Simulation summary

LDA run on Ba3Ga2O6 (space group I4/mmm) finished: hole mass (harmonic mean over directions) = 1.151 m_e
optB88-vdW run on Al3In3P2Sb4 (space group P3m1), pressure: 3 GPa finished: volume = 28 Å³ per atom
HSE06+D3(BJ) run on AsPS6Sr2 (space group R3) finished: bulk modulus = 28 GPa
PBEsol run on BaGeNi (space group P4/nmm) finished: phonon-limited resistivity at 300 K = 47 μΩ cm
PBEsol run on In3Mg2 (space group R-3m) finished: lattice constant a = 3.363 Å, lattice constant c = 35.88 Å, density = 5.573 g/cm³, mean distance to the nearest neighbour = 3.064 Å
OFR2 run on Ba2O (space group P4/nmm) finished: density of states within about 0.2 eV of the Fermi level = 0.612 states/eV per atom
PET-OMat-S (machine-learned potential) run on AlBiInP (space group Pmc2_1) finished: lowest optical phonon at the zone centre (negative if imaginary) = 26.03 cm⁻¹
LDA run on ZnMn4S2Te3 (space group R3m) finished: magnetic moment = 1.7 μB per atom
r2SCAN run on C15 Cr2Ti, +1.12% shear, axes [001] and [110] finished: mean distance to the nearest neighbour = 2.542 Å, shortest distance from Cr to its first shell of neighbours = 2.403 Å, longest distance from Cr to its first shell of neighbours = 2.422 Å
PBEsol run on YSc6AlN8 (space group Cmmm) finished: formation energy = -1.9 eV per atom
optB88-vdW run on AlBaGa2Zn2 (space group P-3m1), in the unit cell of BaMgZn2Ga2 finished: density of states within about 0.2 eV of the Fermi level = 0.476 states/eV per atom
EAM (force field) run on Ta2W (space group P-1) finished: volume = 17 Å³ per atom
TM run on MgCd4S2Se3 (space group R3m) finished: volume = 27 Å³ per atom
r2SCAN+rVV10 run on CGa2O (space group R-3m) finished: volume = 11 Å³ per atom
HSE06+D3(BJ) run on AcF2I (space group P-3m1), -1.6% uniaxial strain along [1-100] finished: lowest optical phonon at the zone centre (negative if imaginary) = 35.89 cm⁻¹
HSE06 run on BeSnGe2P4 (space group I-4) finished: density of states within about 0.2 eV of the Fermi level = 0.386 states/eV per atom, elastic constant C11 = 96.19 GPa, elastic constant C12 = 59.61 GPa, elastic constant C13 = 52.33 GPa, elastic constant C33 = 44.23 GPa, elastic constant C44 = 15.23 GPa
LDA run on InSb3Se3Te3 (space group Pm) finished: lowest optical phonon at the zone centre (negative if imaginary) = 46.43 cm⁻¹
PBEsol run on AuCu2PS4 (space group I-42m) finished: volume = 18 Å³ per atom
HSE06 run on CuGa2LiSe4 (space group I-4), [110] axis strained uniaxially by +0.75% finished: calculated smallest direct gap = 2.095 eV
r2SCAN run on As3B5N2 (space group R3m) finished: volume = 11 Å³ per atom
r2SCAN+D3(BJ) run on β-Y2Si2O7 (space group C2/m) (remark: without LO-TO splitting) finished: highest zone-center phonon = 1087 cm⁻¹
PBEsol run on CuMgRuZr (space group P4mm) finished: bulk modulus = 113 GPa
rVV10 run on Sn2F3Br (space group Cmcm) finished: lowest optical phonon at the zone centre (negative if imaginary) = 14.04 cm⁻¹
SevenNet-0 (machine-learned potential) run on indium monoantimonide (space group Cmcm), +1.2% equibiaxial strain in (010) (remark: doubtful) finished: volume = 31 Å³ per atom; vs experiment: unstrained InSb (F-43m): volume 34.12 Å³/atom (diffraction)